Simulation summary

Task: estimate the r2SCAN meta-GGA result for RuCoSi4 (R-3m).
Answer: lattice constant a 3.776 Å, lattice constant c 39.80 Å, density 5.521 g/cm³, mean distance to the nearest neighbour 2.331 Å, shortest distance from Si to its first shell of neighbours 2.244 Å and longest distance from Si to its first shell of neighbours 2.673 Å

Task: estimate the DFT (PBEsol) result for HgInAsSe (R3m).
Answer: lattice constant a 4.321 Å, lattice constant c 21.23 Å, density 6.810 g/cm³, mean distance to the nearest neighbour 2.604 Å, shortest distance from Se to its first shell of neighbours 2.632 Å and longest distance from Se to its first shell of neighbours 2.704 Å

Task: estimate the r2SCAN meta-GGA result for Hf4MoSi3 (I4/mcm) ((110) biaxial strain, ε = +1.6%).
Answer: lattice constant a 10.34 Å, lattice constant c 5.270 Å, density 10.55 g/cm³, mean distance to the nearest neighbour 2.675 Å, shortest distance from Hf to its first shell of neighbours 2.724 Å and longest distance from Hf to its first shell of neighbours 3.433 Å

Q: What does r²SCAN+D3(BJ) give for Sb4Te3 (R-3m) (ε_[0001] = +1.2%, uniaxial)?
A: The lattice constant a is 4.289 Å, the lattice constant c is 85.08 Å, the density is 6.395 g/cm³, the mean distance to the nearest neighbour is 2.999 Å, the shortest distance from Sb to its first shell of neighbours is 2.912 Å and the longest distance from Sb to its first shell of neighbours is 3.172 Å.
Experiment gives unstrained Sb4Te3 (R-3m) a = 4.275, c = 83.564 Å (293 K, diffraction).

Q: What does r2SCAN meta-GGA give for RuSb (Pnma) (+1.6% biaxial strain in the (010) plane)?
A: The lattice constant a is 5.970 Å, the lattice constant b is 3.716 Å, the lattice constant c is 6.698 Å, the density is 9.961 g/cm³, the mean distance to the nearest neighbour is 2.628 Å and the shortest distance from Sb to its first shell of neighbours is 2.628 Å.
Experimentally, RuSb (Pnma) has a = 5.961, b = 3.702, c = 6.58 Å (diffraction, on the paper's own axes).

Task: estimate the r2SCAN meta-GGA result for PtNi3 (I4/mmm).
Answer: lattice constant a 3.627 Å, lattice constant c 14.44 Å, density 12.98 g/cm³ and mean distance to the nearest neighbour 2.557 Å

Q: What does r2SCAN meta-GGA give for TiNb4N5 (C2/m) (at 6 GPa)?
A: The lattice constant a is 10.29 Å, the lattice constant b is 3.029 Å, the lattice constant c is 7.608 Å, the density is 7.868 g/cm³, the mean distance to the nearest neighbour is 2.139 Å and the shortest distance from Ti to its first shell of neighbours is 2.078 Å.

Task: estimate the DFT (PBEsol) result for NaBiSn2O6 (Cmm2).
Answer: lattice constant a 8.081 Å, lattice constant b 8.118 Å, lattice constant c 4.080 Å, density 7.016 g/cm³ and mean distance to the nearest neighbour 2.086 Å

Task: estimate the r2SCAN meta-GGA result for zircon-type hafnium orthosilicate (ε_[110] = -0.75%, uniaxial).
Answer: lattice constant a 6.546 Å, lattice constant c 5.971 Å, density 7.024 g/cm³, mean distance to the nearest neighbour 1.703 Å, shortest distance from Hf to its first shell of neighbours 2.101 Å and longest distance from Hf to its first shell of neighbours 2.260 Å
In the lab, HfSiO4 (zircon-type tetragonal, I41/amd) shows a = 6.571, c = 5.972 Å (ceramic, 300 K, X-ray diffraction). In the lab, unstrained HfSiO4 (hafnon, zircon type, I41/amd) shows a density of 6.976 g/cm³ (from X-ray cell).

Q: What does r2SCAN meta-GGA give for Cr3Mo3Si2 (R-3)?
A: The lattice constant a is 6.660 Å, the lattice constant c is 16.24 Å, the density is 7.988 g/cm³, the mean distance to the nearest neighbour is 2.363 Å, the shortest distance from Mo to its first shell of neighbours is 2.371 Å and the longest distance from Mo to its first shell of neighbours is 2.934 Å.

Task: estimate the r2SCAN meta-GGA result for Cd4ZnSTeSe3 (C2) (ε_[010] = +0.8%, uniaxial).
Answer: lattice constant a 6.042 Å, lattice constant b 30.73 Å, lattice constant c 6.050 Å, density 5.392 g/cm³, mean distance to the nearest neighbour 2.591 Å and shortest distance from Cd to its first shell of neighbours 2.559 Å

Task: estimate the rVV10 result for C7H6ClNO4S (P-1) (ε_[001] = -0.5%, uniaxial) (remark: doubtful: the cell may not be fully relaxed).
Answer: lattice constant a 6.968 Å, lattice constant b 8.111 Å, density 1.814 g/cm³ and mean transverse strain 0.162 %
As measured, C7H6ClNO4S (P-1) has a = 6.975, b = 8.231, c = 8.789 Å (298 K, on the paper's own axes).